[CHGNet 0.3.0+D3(BJ) (machine-learned potential)] chalcostibite CuSbS2 (space group Pnma) (remark: doubtful: it relaxed to a cell whose proportions differ from the given one's by over 8%): volume = 19.6 Å³/atom; vs observed: volume 20.70 Å³/atom (diffraction)
[rVV10] InBiS3 (space group R3m, #160): formation energy = -0.57 eV/atom
[DFT (LDA)] ordered Sn0.25Ge0.75 (space group P-4m2, #115): calculated band gap = 0.00 eV
[DFT-r2SCAN] YbI2 (space group Pnnm), +1.8% shear strain between [001] and [100]: median energy of the optical transitions = 7.333 eV, energy relative to the unstrained cell = 0.367 meV/atom, shear stress = 0.161 GPa